Computed values

Pt₅Pd₂Zn in I4/mmm, biaxial ε∥ = -1.2%, (100) plane; r2SCAN; electronic density of states near the Fermi level (within about 0.2 eV) 0.924 states/eV per atom; energy relative to the unstrained structure 3.273 meV atom⁻¹; mean biaxial stress (tension positive) -2.880 GPa
Ni₂AuAl₅ in P2; r2SCAN; computed energy gap 0.00 eV
W₃As₄ in I4/mmm; HISS+SOC; computed energy gap 0.00 eV
FeCu in P4/mmm; PBEsol; mean atomic volume 11.3 Å³/atom
InGa₂B₂Sb₅ in R3m; TASK; electronic density of states near the Fermi level (within about 0.2 eV) 0.035 states/eV per atom
V₈Ga₄BC₃ in R3m, biaxial ε∥ = +0.8%, (0001) plane; PBEsol; computed energy gap 0.00 eV
Na₂YScTe₄ in P2/m; N12-SX (remark: doubtful); CBM effective mass 0.47 mₑ
CaIrO3 in P6322, +1% biaxial strain in the (0001) plane; OFR2; computed energy gap 0.00 eV; vs observed: unstrained CaIrO3 (post-perovskite, Cmcm): band gap = 0.34 eV (resistivity)
NbCoSe₂ in P4̄m2, biaxial ε∥ = +2.4%, (001) plane; rVV10; energy relative to the unstrained structure 9.207 meV atom⁻¹; mean biaxial stress (tension positive) 2.796 GPa
Rh₂CoGe in I4/mmm; HSE06; magnetic moment per atom 0.59 Bohr magnetons per atom
AlB₆N₇ in R3; HSE06; a 6.726 Å; c-axis lattice parameter 10.25 Å; ρ 2.354 g/cm^3; mean nearest-neighbour distance 1.455 Å
Al₅N₃As₂ in C2; HSE06; CBM effective mass 0.29 mₑ
CaMnF₆ in R3̄; HSE06 (remark: doubtful: it relaxed to a cell whose proportions differ from the given one's by over 8%); maximum local spin moment 2.866 μB
Ag₄C₄N₄Te₃S in Pm; GW (G0W0 from HSE06); computed energy gap 3.26 eV
PbSnTe₂ in Pmm2; PBEsol; mean atomic volume 32.1 Å³/atom
NiAs-type TiSe in P63/mmc, at 3 GPa; HSE06; mean atomic volume 16.3 Å³/atom; vs observed: TiSe (P63/mmc) at ambient pressure: volume = 17.06 Å³/atom (diffraction)